DFT results

- YAlO$_3$ perovskite: HSE06 cell length a 5.328 Å, b-axis length 7.360 Å, lattice parameter c 5.166 Å; vs expt.: a = 5.33, b = 7.37, c = 5.18 Å (on the paper's own axes)
- RbAg$_2$Cl$_3$, thin film exposing the (010) face, ~8 Å thick, indexed on the ordered crystal's axes, outermost Ag replaced by Au: HSE06 EA 3.8 eV
- YNi2Zn4 in I4/mmm, (100) surface, 9.5 Å film: r2SCAN D(E) averaged from about 0.2 eV below to about 0.2 eV above E$_F$ 0.498 states/eV per atom
- Ba5Ca in P-62m: PBEsol atomic volume 54 Å3/atom
- LaNiCu$_{11}$ in P$\bar{1}$, no. 2, neutral copper vacancy (next to 9 Cu, 2 La and 1 Ni), 26 atoms per supercell: r2SCAN average nearest-neighbor outward relaxation at the defect site -0.014 Å, maximum host-atom displacement 0.116 Å
- BaLa$_2$Co in P$\bar{3}$m1, no. 164, (11$\bar{2}$0) slab, film 10.1 angstroms in thickness: PBEsol work function 2.7 eV
- KBaSb in P31m, neutral Ba interstitial, 27-atom cell, from the pure elements: SCAN (remark: doubtful: it includes the strain energy of another functional's geometry) defect formation enthalpy ΔH$_f$ 1.7 eV
- K2SiH6 in P-3m1, (11-20) surface, 5.3 Å film: LDA EA 2.0 eV
- BaAgSi, thin film exposing the (11$\bar{2}$0) face, ~11 Å thick, indexed on the ordered crystal's axes, outermost Ag replaced by Zn: HSE06 D(E) averaged from about 0.2 eV below to about 0.2 eV above E$_F$ 0.333 states/eV per atom
- SiO2 in Cc, Ga substituting for Si (site 2 of 2), 1 in 16: HSE06 (remark: doubtful: it includes the strain energy of another functional's geometry) substitutional energy 6.7 eV
- ZrTa$_2$Ir$_2$Ga$_2$ in R$\bar{3}$m, no. 166, neutral iridium vacancy, 28-atom cell, chemical potentials of the pure elements: MS0 (remark: doubtful: it includes the strain energy of another functional's geometry) defect formation enthalpy ΔH$_f$ 5.0 eV
- Zr3W3N4 in C2, (100) surface, 15.7 Å film: r2SCAN+SOC D(E) averaged from about 0.2 eV below to about 0.2 eV above E$_F$ 0.460 states/eV per atom
- CaSn2, (10-10) film, about 12 Å thick, with Ge for the outermost Sn: r2SCAN D(E) averaged from about 0.2 eV below to about 0.2 eV above E$_F$ 0.512 states/eV per atom
- CdIn$_2$O$_4$ in I4$_1$/amd, no. 141, molybdenum at the cadmium position, site fraction 1/4: r2SCAN substitutional energy 2.3 eV
- ZrPt$_3$Se$_5$Te$_3$ in P3m1, no. 156, bromine at the selenium position (site 5 of 5), site fraction 1/15: HSE06 (remark: doubtful: it includes the strain energy of another functional's geometry) substitutional energy 0.1 eV
- Cs$_2$K$_2$CdP$_2$ in R$\bar{3}$m, no. 166: DD-r2SCANH calculated bandgap 1.9 eV
- Hf$_2$Zr$_2$S$_7$Te in Pm, no. 6, tantalum at the zirconium position (next to 4 S and 2 Te), site fraction 1/4: r2SCAN D(E) averaged from about 0.4 eV below to about 0.4 eV above E$_F$ 0.252 states/eV per atom
- L12 NbCo3 in Pm-3m: r2SCAN D(E) averaged from about 0.4 eV below to about 0.4 eV above E$_F$ 0.857 states/eV per atom
- Ag$_6$GeSO$_8$ in I4$_1$/amd, no. 141, lead at the silver position (4-fold site), site fraction 1/12: HSE06 calculated width of the largest electronic gap close to E$_F$ 0.923 eV, calculated gap between the highest occupied and lowest unoccupied levels 0.000 eV
- Ba5S4Te in I4/m: HSE06 formation energy from the elements -2.2 eV atom⁻¹
- TlGeVCl$_6$ in P312, no. 149, neutral chlorine vacancy, 27-atom cell, chemical potentials of the pure elements: MACE-MPA-0 (machine-learned potential) defect formation enthalpy ΔH$_f$ 2.0 eV
- Mn$_3$ReAu$_4$Ga$_8$ in Fmm2, no. 42: PBEsol average nearest-neighbor distance around Re (CN = 12) 2.716 Å
- ScZr$_{12}$Al$_3$ in P4/mmm, no. 123, neutral zirconium vacancy (site 4 of 5), 32-atom cell, chemical potentials of the pure elements: r2SCAN+rVV10+SOC (remark: doubtful: it includes the strain energy of another functional's geometry) defect formation enthalpy ΔH$_f$ 2.4 eV
- FeRh2Co in I-4m2, (100) surface, 3.6 Å film: r2SCAN D(E) averaged from about 0.2 eV below to about 0.2 eV above E$_F$ 0.914 states/eV per atom, spin polarization near the Fermi level -48.49 %, largest on-site spin moment 3.310 Bohr magnetons